Sc4GaB3O12 (space group P-1) | MACE-MPA-0 (machine-learned potential) (remark: without LO-TO splitting) | highest zone-center phonon frequency 1872 cm-1
YAl3O6 (space group R3), +2.25% [0001] uniaxial strain | DFT (r2SCAN) | mean transverse strain -0.372 %
K3GeSe3 (space group C2/m), -2.4% biaxial strain in the (010) plane | DFT (r2SCAN) | energy relative to the unstrained cell 5.410 meV/atom | mean in-plane stress, positive in tension -1.188 GPa
aluminum (space group Fm-3m) | WC | density of states within about 0.2 eV of the Fermi level 0.380 states/eV per atom | mean Fermi velocity 14.89 10⁵ m/s | Drude plasma energy (mean over directions) 12.41 eV | resistivity times mean free path, ρλ (mean over directions) 5.045 10⁻¹⁶ Ω m²; vs experiment: plasma energy = 12.3 eV (Drude fit to optical data), product of resistivity and mean free path = 7.6 10⁻¹⁶ Ω m² (single crystal, by Fuchs' model, residual resistivity against thickness)
Pb4CdSTe4 (space group R-3m), 4 GPa | DFT (PBEsol) | volume 28.4 Å³/atom
tetragonal ZrOS (space group P4/nmm) | DFT (r2SCAN) | elastic constant C33 287.7 GPa | elastic constant C44 96.23 GPa | Poisson's ratio (Hill average) 0.278 | longitudinal speed of sound in a polycrystal 7.379 km/s | transverse speed of sound in a polycrystal 4.091 km/s | elastic Debye temperature 565.9 K
KLa2FeO6 (space group R-3) | r2SCAN+rVV10 | formation energy -2.59 eV/atom
NaReCl6 (space group R-3) | r2SCAN+D3(BJ)-ATM | density of states within about 0.2 eV of the Fermi level 0.485 states/eV per atom | spin polarisation near the Fermi level 100 % | largest spin moment on one atom 1.409 μB
BaRuAs (space group P4/nmm) | DFT (r2SCAN) | phonon-limited resistivity at 300 K 56.6 μΩ cm
ZrTiGe2Si2 (space group C2) | WC (remark: doubtful: it includes the strain energy of another functional's geometry) | formation energy -0.56 eV/atom
YFBr2 (space group P63/mmc) | r2SCAN+D3(BJ) (remark: without LO-TO splitting) | highest zone-center phonon frequency 353 cm-1
HfAuMg2 (space group F-43m) | hybrid DFT (HSE06) | density of states within about 0.2 eV of the Fermi level 0.403 states/eV per atom | shear modulus (Hill average) 40.72 GPa | Young's modulus (Hill average) 106.3 GPa | elastic constant C11 117.0 GPa | elastic constant C12 78.24 GPa | elastic constant C44 66.61 GPa
Ca2Zn3 (space group P-3m1) | DFT (r2SCAN) | volume 25.9 Å³/atom
MgLaPd2Al (space group I-4m2) | DFT (r2SCAN) | formation energy -0.76 eV/atom
LaScIn2N4 (space group C2/m) | DFT (PBEsol) | hole mass (harmonic mean over directions) 0.619 m_e | shear modulus (Hill average) 60.18 GPa | Young's modulus (Hill average) 157.4 GPa | Poisson's ratio (Hill average) 0.307 | longitudinal speed of sound in a polycrystal 5.503 km/s
BaPt3 (space group R-3m), -4.5% [11-20] uniaxial strain | HSE12 | calculated band gap 0.00 eV
Cd3HgS2Te2 (space group R3m) | Stillinger-Weber (force field) | elastic constant C44 22.50 GPa | Poisson's ratio (Hill average) 0.293 | longitudinal speed of sound in a polycrystal 3.598 km/s | transverse speed of sound in a polycrystal 1.947 km/s | elastic Debye temperature 210.4 K
Li2YO6I (space group R-3), 8 GPa | HSE06+BSE | binding energy of the lowest direct exciton 1.590 eV | energy of the lowest bright exciton 4.552 eV | refractive index at 589 nm with excitons 1.950
SrZn2As2 (space group I4/mmm) | BEEF-vdW | formation energy -0.59 eV/atom
Ba2OsBiO6 (space group R-3), +1.5% [1-100] uniaxial strain | MACE-MPA-0 (machine-learned potential) (remark: not the ground state; without LO-TO splitting) | highest zone-center phonon frequency 658 cm-1
Ba2MgAu (space group Amm2) | DFT (r2SCAN) | phonon-limited resistivity at 300 K 70.1 μΩ cm
IrPtSn4 (space group P4/mmm), -1.6% biaxial strain in the (001) plane | SG4 | calculated band gap 0.00 eV
CoC2N2SeS (space group Cm) | DFT (r2SCAN) | calculated band gap 0.71 eV
K2CaCdSb2 (space group P-4m2) | AM05 | volume 34.3 Å³/atom